First-principles data

| formula | symmetry | system | functional | result | measured |
|---|---|---|---|---|---|
| alpha-calcium fluoride | - | (111) slab | r2SCAN meta-GGA | ionization potential 8.50 eV | CaF2 (Fm-3m): ionisation energy 11.96 eV (printed as work function, Fermi energy plus half the gap) |
| V3PdSb3 | C2/m | - | r²SCAN+rVV10 | largest atomic moment 2.02 μB; magnetisation 0.09 T; size of the spin polarisation at Fermi level 24 % | - |
| B2 hafnium nitride | - | - | r2SCAN meta-GGA | formation energy -0.86 eV per atom | HfN (B1, Fm-3m): formation enthalpy -88.2 kcal/mol (298 K) |
| Sr<sub>2</sub>CoRh | R3m, No. 160 | double counting: fixed, bands: pbesol, kelvin: 300 | PBEsol+DMFT at 300 K with a fixed double counting, paramagnetic | paramagnet's gap by DMFT 0.0 eV; mass enhancement by DMFT 3.46; electronic heat capacity coefficient γ by DMFT, per formula unit 57.7 mJ/(mol K²); paramagnet's largest lasting local moment along one axis by DMFT 1.08 μB; largest instantaneous local moment along one axis by DMFT 1.68 μB | - |
| Zn<sub>3</sub>Ta<sub>2</sub>O<sub>8</sub> | C2/c, No. 15 | - | r2SCAN meta-GGA | formation energy -2.44 eV per atom | - |
| ThCo<sub>2</sub>Si<sub>2</sub> | I4/mmm, No. 139 | - | DFT (PBEsol) | shear modulus 83 GPa; Young's modulus 213 GPa | - |
| OsB | I41md | - | r2SCAN meta-GGA | bulk modulus 368 GPa | OsB (P-6m2): bulk modulus 431 GPa (powder) |
| Ba2CrRuO6 | P-3m1 | - | r2SCAN meta-GGA | formation energy -2.42 eV per atom | - |
| AuRuF<sub>7</sub> | C2/m, No. 12 | - | r²SCAN+rVV10 | volume 15.8 Å³ per atom | - |
| TaMn<sub>6</sub>Pd | Amm2, No. 38 | (111) slab | r2SCAN meta-GGA | surface energy 1.82 J/m² | - |
| ordered Mg<sub>0.5</sub>Cd<sub>0.5</sub>S | Cmmm, No. 65 | - | HSE06 hybrid DFT | calculated band gap 3.31 eV | - |
| GaP3N6 | P21/c | - | r²SCAN+rVV10 | density 3.59 g/cm³; energy above competing phases -76 meV/atom; cohesive energy 4.83 eV/atom | - |
| Mn<sub>4</sub>PtAl<sub>2</sub>B<sub>4</sub>O<sub>12</sub> | I-42m, No. 121 | - | r²SCAN+U | formation energy -2.40 eV per atom | - |
| Y2Mn2CoGa | C2/m | - | r2SCAN meta-GGA | calculated band gap 0.00 eV | - |
| NiScAlS<sub>4</sub> | P2/c, No. 13 | - | HSE06+D3 | calculated band gap 2.01 eV | - |
| RuCu<sub>3</sub>Si<sub>3</sub> | C2/m, No. 12 | - | r2SCAN meta-GGA | formation energy -0.18 eV per atom | - |
| CaPd2SeO6 | Cmmm | - | r2SCAN meta-GGA | formation energy -1.07 eV per atom | - |
| HfFe<sub>4</sub>Al<sub>8</sub> | I4/mmm, No. 139 | - | r2SCAN meta-GGA | net magnetic moment 0.48 μB per atom | - |
| Fe<sub>4</sub>S<sub>3</sub> | P-1, No. 2 | - | r²SCAN+rVV10 | net magnetic moment 0.00 μB per atom | - |
| Fe<sub>2</sub>ScVO<sub>6</sub> | R3, No. 146 | - | r²SCAN+U | energy above competing phases 30 meV/atom | - |
| Mg<sub>2</sub>RuIn<sub>2</sub> | Pn-3m, No. 224 | - | r2SCAN meta-GGA | net magnetic moment 0.00 μB per atom | - |
| CuMgMnPtSe<sub>4</sub> | P3m1, No. 156 | - | r²SCAN+rVV10 | net magnetic moment 0.00 μB per atom | - |
| Cr<sub>2</sub>NiIn | Cmm2, No. 35 | - | r2SCAN meta-GGA | volume 15.2 Å³ per atom | - |
| CuAl<sub>2</sub>SbO<sub>6</sub> | P3, No. 143 | - | r²SCAN+rVV10 | net magnetic moment 0.00 μB per atom | - |